{"compound": "cubic SrSnO3", "space_group": "Pm-3m", "system": "-1.5% biaxial strain in the (111) plane", "method": "r2SCAN", "remark": "doubtful", "reciprocal of the direction-averaged inverse hole effective mass [m_0]": 1.035}
{"compound": "Pd₂PtFe", "space_group": "No. 156", "system": "parallel (FM) spin order", "method": "optB86b-vdW", "calculated band-gap energy [eV]": 0.00}
{"compound": "InAu", "space_group": "No. 11", "method": "HISS", "density of states within about 0.2 eV of the Fermi energy [states/eV per atom]": 0.259}
{"compound": "carbon diselenide", "space_group": "No. 64", "method": "r²SCAN+rVV10", "atomic volume [Å3/atom]": 28.3}
{"compound": "nickel oxide", "space_group": "No. 166", "system": "+1.5% uniaxial deformation along [1-100], cell otherwise fixed", "method": "PBEsol", "remark": "doubtful", "reciprocal of the direction-averaged inverse hole effective mass [m_0]": 0.920, "experimental value": "unstrained NiO (rocksalt, Fm-3m): hole mass = 6 m_e"}
{"compound": "tantalum diselenide", "space_group": "No. 42", "system": "(010) biaxial strain, ε∥ = +2%, ε⊥ = 0", "method": "HSEsol+SOC", "density of states within about 0.2 eV of the Fermi energy [states/eV per atom]": 0.502, "avg. Fermi velocity vF [10⁵ m/s]": 3.710}
{"compound": "RuZn7", "space_group": "Fm-3m", "system": "-1% uniaxial strain along [001]", "method": "r2SCAN", "density of states within about 0.2 eV of the Fermi energy [states/eV per atom]": 0.464, "σ (uniaxial, tension positive) [GPa]": -1.014}
{"compound": "AlInCaF₆", "space_group": "No. 149", "method": "r2SCAN", "formation energy per atom [eV/atom]": -3.48}
{"compound": "Cu₇Zn", "space_group": "No. 225", "method": "r2SCAN", "formation energy per atom [eV/atom]": -0.03}
{"compound": "C₆H₁₈N₈O₆Se₂", "space_group": "No. 2", "method": "rVV10", "remark": "doubtful", "reciprocal of the direction-averaged inverse hole effective mass [m_0]": 8.694}
{"compound": "tetragonal YOF", "space_group": "P4/nmm", "method": "PET-OMat-S (machine-learned potential)", "remark": "without LO-TO splitting", "maximum zone-center phonon frequency (no LO-TO splitting) [cm⁻¹]": 526}
{"compound": "Pd₂BaO₃", "space_group": "No. 65", "method": "PBEsol", "density of states within about 0.2 eV of the Fermi energy [states/eV per atom]": 0.546}
{"compound": "CuGdO₂", "space_group": "No. 194", "method": "PBEsol+SOC", "largest atomic spin magnetic moment [μB]": 6.717, "maximum magnitude of the site-projected orbital moment [μB]": 0.025}
{"compound": "Sc5P4Se", "space_group": "Immm", "method": "SevenNet-l3i5 (machine-learned potential)", "atomic volume [Å3/atom]": 19.2}
{"compound": "WPbBa₂O₆", "space_group": "No. 12", "system": "cell parameters taken from Ba₂CaWO₆", "method": "PBEsol", "average nearest-neighbour interatomic distance [Å]": 2.073, "average of the 6 shortest interatomic distances from the Pb site [Å]": 2.378}
{"compound": "Ga₂Se₃S₂", "space_group": "No. 8", "method": "r2SCAN", "atomic volume [Å3/atom]": 23.9}
{"compound": "Zn₃Mg₄O₇", "space_group": "No. 160", "system": "(11-20) biaxial strain, ε∥ = -4.5%, ε⊥ = 0", "method": "rigid-ion Morse (force field)", "E_strained − E_unstrained [meV atom⁻¹]": 58.23, "average in-plane normal stress (+ tensile, − compressive) [GPa]": -25.06}
{"compound": "palladium monotelluride", "space_group": "No. 225", "method": "LDA", "remark": "doubtful: it includes the strain energy of another functional's geometry", "formation energy per atom [eV/atom]": -0.22, "experimental value": "PdTe (P63/mmc): formation enthalpy = -9 kcal/mol (298 K)"}
{"compound": "Pt₇Hf", "space_group": "No. 225", "method": "HSE06", "remark": "doubtful: it includes the strain energy of another functional's geometry", "formation energy per atom [eV/atom]": -0.61}
{"compound": "gallium(II) sulfide", "space_group": "No. 166", "system": "+2.4% uniaxial deformation along [11-20], cell otherwise fixed", "method": "B3PW91", "calculated minimum direct band gap [eV]": 2.672, "experimental value": "GaS (3-layer polytype, R-3m): band gap = 2.55 eV (film, room-temperature photoluminescence)"}
{"compound": "PbAlAgS₄", "space_group": "No. 5", "method": "LMBJ", "calculated band-gap energy [eV]": 0.56}
{"compound": "Re₂Ta₂S₇Te", "space_group": "No. 156", "method": "LDA", "density of states within about 0.4 eV of the Fermi energy [states/eV per atom]": 0.663}
{"compound": "Au2InBi2", "space_group": "P63/mmc", "system": "at 4 GPa", "method": "PET-OMat-S (machine-learned potential)", "atomic volume [Å3/atom]": 25.5}
{"compound": "Co₈MoNb₂Ta", "space_group": "No. 156", "method": "HISS", "remark": "doubtful: the cell isn't fully relaxed", "magnetic moment per atom [μ_B/atom]": 1.60}